{"formula": "Ag5VS4F2", "sg": "Amm2", "xc": "r2SCAN", "volume [Å³/atom]": 19.1}
{"formula": "alpha-BeCl2", "sg": "Ibam", "xc": "r2SCAN+rVV10", "volume [Å³/atom]": 21.7, "measured": "volume = 22.58 Å³/atom (diffraction)"}
{"formula": "SrIr2As2", "sg": "I4/mmm", "xc": "r2SCAN", "volume [Å³/atom]": 20.2}
{"formula": "YNi4As2", "sg": "P42/mnm", "xc": "r2SCAN", "volume [Å³/atom]": 13.9}